Simulation summary

BTeF (No. 160) by LDA => theoretical energy band gap 1.9 eV
YPd (Cmcm), -1.2% uniaxial strain along [010] by MEAM (force field) (remark: without LO-TO splitting) => highest-frequency Γ mode without LO–TO splitting 210 cm-1
Rh₂PtNiAl₄ (No. 166) by PBEsol (remark: without LO-TO splitting) => highest-frequency Γ mode without LO–TO splitting 335 cm-1
CoNi2 (I4/mmm), -1% biaxial strain in the (001) plane by r2SCAN => softest optical mode frequency at q = 0 (negative if unstable) 183.6 cm-1
Hf₃Au₆Zn₂Ga (No. 71) by MACE-MPA-0 (machine-learned potential) (remark: without LO-TO splitting) => highest-frequency Γ mode without LO–TO splitting 149 cm-1
Mg₂CdO₃ (No. 164), +0.8% biaxial strain in the (10-10) plane by PBEsol (remark: doubtful) => c-axis lattice thermal conductivity at 300 K 6.295 W m⁻¹ K⁻¹
Ga4As2BiP (I-4), +0.8% biaxial strain in the (110) plane by LDA => theoretical energy band gap 0.0 eV
ScAlRh₂ (No. 225), on the lattice of ScZrRh2 by PBEsol => electronic DOS in a window of about ±0.2 eV centered on the Fermi energy 0.250 states/eV per atom, average band velocity magnitude at EF 3.962 10⁵ m/s
RbCl₂F (No. 123) by PBEsol => average volume per atom 27 A^3/atom
SrTeSO₆ (No. 146) by rVV10 => elastic stiffness constant C11 24.82 GPa, elastic stiffness constant C12 12.58 GPa, elastic stiffness constant C13 2.16 GPa, elastic stiffness constant C33 17.26 GPa, elastic stiffness constant C44 -0.15 GPa, maximum zone-centre phonon frequency ω_max of the modelled cell 1134 cm-1
MgZn₃Se₂Te₂ (No. 156), at 6 GPa by HSE06 => theoretical Eg (direct) 1.931 eV
Mg₃Nb₂O₈ (No. 12), -3% uniaxial strain along [001] by HISS => average volume per atom 11 A^3/atom
ScAuGe (No. 216) by HSE06 => theoretical Eg (direct) 1.278 eV
NbZr4TiN6 (P4mm) by AM05 => theoretical energy band gap 0.0 eV
hexagonal iron germanide, -3% biaxial strain in the (10-10) plane by PBEsol => electronic DOS in a window of about ±0.2 eV centered on the Fermi energy 0.896 states/eV per atom, spin polarisation in the vicinity of the Fermi level -66.07 %, largest on-site spin moment 1.334 μB, energy relative to the unstrained structure 21.45 meV atom⁻¹, average in-plane normal stress (+ tensile, − compressive) -8.360 GPa; vs observed: unstrained FeGe (P6/mmm): ordered moment 1.6 μB (single crystal, for Fe, 4.2 K, single-crystal neutron diffraction)
SnNbAsO₆ (No. 149) by HSE06 => conduction-band effective mass 0.87 mₑ